Simulation summary

Task: estimate the DFT-PBEsol result for KHgPS4 (space group I-4).
Answer: mean atomic volume 29.5 Å³ per atom

Experimentally, unstrained La2O3 (P-3m1) has a band gap of 5.4 eV (single crystal, optical absorption edge).
Task: estimate the DFT-HSE06 result for hexagonal La₂O₃ (+1.2% shear, axes [0001] and [11̄00]).
Answer: calculated electronic band gap 5.30 eV

Q: What does DFT-HSE06 give for tetragonal BaMoO₄ (+3% biaxial strain parallel to (001))?
A: The lattice strain perpendicular to the (001) planes is -2.870 %.

Q: What does DFT-HSE06 give for ordered Rb₀.₅K₀.₅C (space group Cc)?
A: The calculated electronic band gap is 4.73 eV.

Q: What does PET-OMat-S (machine-learned potential) give for Nb₂Co₇ (space group C2/m) (P = 5 GPa)?
A: The mean atomic volume is 11.7 Å³ per atom.

Q: What does BEEF-vdW give for RuPt (space group Pmma)?
A: The N(E) within ~0.2 eV of E_F is 1.716 states/eV per atom and the mean Fermi speed is 2.753 10⁵ m/s.

Task: estimate the SevenNet-l3i5 (machine-learned potential) result for La₂ScGaO₆ (space group C2/m).
Answer: K_0 156 GPa

Task: estimate the MACE-MPA-0 (machine-learned potential) result for Ir₂Ni₄In₂C (space group P4/mmm).
Answer: mean atomic volume 13.1 Å³ per atom